First-principles data

Within evGW0@PBEsol, Na2PbCdCl6 [R3] is found to have a calculated band gap of 5.55 eV. Experiment gives unstrained Cu2ZnGeSe4 (I-4) a band gap of 1.38 eV (powder, diffuse reflectance). Within HSE, stannite Cu2ZnGeSe4 [I-42m] (on the lattice of Cu2ZnSnSe4) is found to have a calculated band gap of 0.61 eV. Sc4OSe3 [Cmmm] (on the lattice of Sc4CSe3) was studied in HSE, where its calculated band gap equals 0.00 eV. Within HSE, NbMnRuIr [F-43m] ((111) biaxial strain, ε = +1%) is found to have a calculated band gap of 0.00 eV. Ti5V [P-62m] was studied in SCAN+rVV10, where its calculated band gap equals 0.00 eV. TaMoCN [Pmn2_1] (using the TaNbCN cell parameters) was studied in GGA-PBEsol, where its calculated band gap equals 0.00 eV. Within r2SCAN+SOC, Y3Ru2Au [P4/mmm] is found to have a calculated band gap of 0.00 eV. Co2Al2Si [C2/m] was studied in r²SCAN, where its calculated band gap equals 0.00 eV. Within HSE03, W2AuPd3 [Pmm2] is found to have a calculated band gap of 0.00 eV. RbMgAgTe2 [I-4m2] was studied in QSGW, where its calculated band gap equals 3.08 eV. InGa2AlO6 [R-3] was studied in HSE, where its calculated band gap equals 4.41 eV. Measurements on In0.5Ga0.5N (alloy, wurtzite, P63mc) find a band gap of 1.75 eV (film, 295 K, optical absorption). Within HSE, ordered In0.5Ga0.5N [P-4m2] (under an applied pressure of 10 GPa) is found to have a calculated band gap of 1.65 eV. Ta3Ti3N4 [P4mm] was studied in r2SCAN+SOC, where its calculated band gap equals 0.00 eV. Within HSE, NbFe4Pd [F-43m] is found to have a calculated band gap of 0.00 eV. Within DFT-LDA, Ca3GaO [Pm-3m] ((001) biaxial strain, ε = -1.6%) is found to have a calculated band gap of 0.00 eV. Sc2MgSi2 [P4/mbm] (on the lattice of Sc2AlSi2) was studied in r2SCAN+rVV10, where its calculated band gap equals 0.00 eV.